First-principles data

GdPd3Si2 [Imma] was studied in DFT (r2SCAN), where its maximum atomic magnetic moment μ_max equals 7.23 μB, its saturation magnetic polarisation J_s equals 0.00 T, its abs(P(E_F)) equals 0.0 % and its ferromagnetic stabilization energy relative to the lowest competing magnetic order equals -1 meV per magnetic atom. orthorhombic La2Ir3Si2 [Amm2, orthorhombic] was studied in DFT (PBE), where its ΔE_f equals -0.94 eV atom⁻¹. Within DFT (PBE), hexagonal Ba3(BO3)As [P63/mmc, hexagonal] is found to have a net spin moment of 0.00 μB per atom. trigonal Fe4BeP [P-3m1, trigonal] was studied in DFT (r2SCAN), where its net spin moment equals 1.37 μB per atom. tetragonal EuBeF4 [I41/a, tetragonal] was studied in DFT (r2SCAN), where its ΔE_f equals -3.83 eV atom⁻¹. Within r2SCAN+U, rhombohedral K2BaMnRu2O9 [R-3m, rhombohedral] is found to have a mass per unit volume of 5.04 g/cm3 and a ΔE vs. competing phases of 2 meV per atom. Within r2SCANh, tetragonal Mn2TlAsTe [I4mm, tetragonal] is found to have a calculated E_g^dir of 1.69 eV and a mass per unit volume of 6.35 g/cm3. Within DFT (r2SCAN), trigonal NaSrLaH6 [P3, trigonal] is found to have a volume per atom of 13.9 A^3/atom. monoclinic Ti4VO5 [C2/m, monoclinic] was studied in DFT (r2SCAN), where its mass per unit volume equals 5.03 g/cm3 and its density of states at the Fermi level equals 0.23 per eV per atom. cubic Cs2HgInBr6 [Fm-3m, cubic] was studied in DFT (r2SCAN), where its ΔE_f equals -1.33 eV atom⁻¹. SiHClF2 [Cmc21] was studied in optB86b-vdW, where its net spin moment equals 0.00 μB per atom. orthorhombic Rb2PdSb2 [Cmcm, orthorhombic] was studied in DFT (r2SCAN), where its net spin moment equals 0.00 μB per atom. Within r2SCAN+U, monoclinic Rb7Fe2F11 [C2/c, monoclinic] is found to have a volume per atom of 18.9 A^3/atom. rhombohedral Fe6PtAl [R-3m, rhombohedral] was studied in DFT (r2SCAN), where its maximum atomic magnetic moment μ_max equals 2.97 μB, its saturation magnetic polarisation J_s equals 1.92 T, its abs(P(E_F)) equals 37 % and its ferromagnetic stabilization energy relative to the lowest competing magnetic order equals 214 meV per magnetic atom. Within DFT (r2SCAN), Eu(SCN)2 [C2/c] is found to have a maximum atomic magnetic moment μ_max of 6.77 μB, a saturation magnetic polarisation J_s of 0.63 T and a ferromagnetic stabilization energy relative to the lowest competing magnetic order of 2 meV per magnetic atom. β-Li3PO4 (gap: HSE06, wavelength: 589, thickness: 500) was studied in an independent-particle absorption spectrum (r2SCAN, shifted to HSE06's gap), where its calculated energy of the absorption threshold above the fundamental gap equals 0.76 eV, its polarization-dependent absorption edge shift equals 0.09 eV, its linear absorption coefficient at a wavelength of 589 nm equals 0.00 per μm, its photovoltaic efficiency limit for an absorber thickness of 500 nm equals 0.0 % and its Abbe number equals 86.7. Within r2SCAN+D4, triclinic (N2)(S8)2(NS4Cl)(AsCl3) [P1, triclinic] is found to have a mass per unit volume of 1.96 g/cm3 and a ΔE vs. competing phases of 78 meV per atom. Within DFT (r2SCAN), hexagonal CaScAu2Si2 [P-6m2, hexagonal] is found to have a ΔE_f of -0.76 eV atom⁻¹. Within r2SCAN+U+rVV10, tetragonal Cs3CoCl5 [I4/mcm, tetragonal] is found to have a volume per atom of 33.1 A^3/atom. Experiment gives it a volume of 33.17 Å³/atom (10 K, diffraction). tetragonal KMo2F6 [I-4m2, tetragonal] was studied in r2SCAN+U, where its maximum atomic magnetic moment μ_max equals 2.28 μB, its saturation magnetic polarisation J_s equals 0.07 T and its ferromagnetic stabilization energy relative to the lowest competing magnetic order equals -36 meV per magnetic atom. Within hybrid DFT (HSE06), brownmillerite-type Sr2In2O5 is found to have a calculated E_g^dir of 2.30 eV. (C3N3Cl3)(Cl2)2 [Cm] was studied in PBE+D3, where its ΔE_f equals -0.07 eV atom⁻¹. Within hybrid DFT (HSE06), hexagonal Rb2Na4(O2)3 [P-6m2, hexagonal] is found to have a net spin moment of 0.00 μB per atom. Within hybrid DFT (HSE06), rhombohedral CaTiS2 [R-3m, rhombohedral] is found to have a calculated E_g^dir of 1.48 eV.